DFT results

We ran MS2 on AgMn4O8 (space group R-3m) and found that its largest spin moment on one atom is 2.536 μB.
We ran r2SCAN on Li3Co4SnO8 (space group #12) and found that its largest spin moment on one atom is 2.860 μB.
We ran r2SCAN on Na4V5O12 (space group #147) and found that its largest spin moment on one atom is 1.730 μB.
We ran r2SCAN on ordered Na0.5Li0.5CrO2 (space group #3) and found that its largest spin moment on one atom is 2.860 μB.
When CoNi5O6 (space group #164) is calculated with SCAN, the largest spin moment on one atom is 2.578 μB.
We ran LDA on BiFeO3 (space group P4mm) (at 2 GPa) and found that its largest spin moment on one atom is 3.538 μB. As measured, BiFeO3 (rhombohedrally distorted perovskite, R3c) at ambient pressure has an ordered moment of 4.11 μB (single crystal, for Fe).
When La2CoCuSb4 (space group #115) (under biaxial strain of +0.75% in the (001) plane) is calculated with WC (remark: doubtful), the largest spin moment on one atom is 0.850 μB.
We ran PBE on NiNb2O6 (space group #136) and found that its largest spin moment on one atom is 1.576 μB.
When Li2MgMn3O8 (space group R-3m) (-2.4% biaxial strain in the (0001) plane, other dimensions held) is calculated with PBE, the largest spin moment on one atom is 2.756 μB, the energy relative to the unstrained cell is 13.32 meV/atom and the mean in-plane stress, positive in tension is -8.698 GPa. Experimentally, unstrained Li2MgMn3O8 (cation-ordered cubic spinel, P4332) has an ordered moment of 3 μB (powder, for Mn, 1.8 K, SQUID magnetisation isotherm up to 7 T).
We ran LDA+U on MnCl2 (space group #164) (cell parameters taken from TiCl2) and found that its largest spin moment on one atom is 4.528 μB.
When AuAlCr4S8 (space group #216) (spin-polarized, FM) is calculated with HSE06, the largest spin moment on one atom is 3.082 μB.
When Ni4TiSiO8 (space group #216) (-0.8% [001] uniaxial strain) is calculated with PBEsol, the largest spin moment on one atom is 1.512 μB, the energy relative to the unstrained cell is 0.364 meV/atom and the uniaxial stress, positive in tension is -1.602 GPa.
When Hg2NiF4 (space group Imma) is calculated with PBE+U, the largest spin moment on one atom is 1.830 μB.
We ran PBE on VMoGe4 (space group #180) and found that its largest spin moment on one atom is 0.320 μB.
When MnCdC2O6 (space group #148) (cell parameters taken from MnFeC2O6) is calculated with r2SCAN+rVV10, the largest spin moment on one atom is 4.100 μB.
When LaCo5Ga (space group #194) is calculated with PBE, the largest spin moment on one atom is 1.520 μB.
When Ag5CrO4 (space group #31) is calculated with r2SCAN, the largest spin moment on one atom is 1.790 μB.
When MoCrSi2 (space group #4) (under biaxial strain of -0.8% in the (001) plane) is calculated with PBE (remark: doubtful), the largest spin moment on one atom is 1.432 μB.
We ran PBE+U on KNaCrF6 (space group P63mc) and found that its largest spin moment on one atom is 2.000 μB.
We ran HSE06 on TiNbCrN3 (space group #164) (0% unlike-species pairs, P-3m1 ordering) and found that its largest spin moment on one atom is 2.754 μB.
We ran PBE on Cr3CuAl2C (space group Fd-3m) and found that its largest spin moment on one atom is 1.180 μB.
We ran PW91 on double perovskite Ba2CaIrO6 (remark: not the ground state) and found that its largest spin moment on one atom is 1.368 μB.
We ran PBE on Y3NiB7 (space group #63) and found that its largest spin moment on one atom is 0.000 μB.
When CsNiZrF7 (space group Cmcm) is calculated with r2SCAN, the largest spin moment on one atom is 1.790 μB.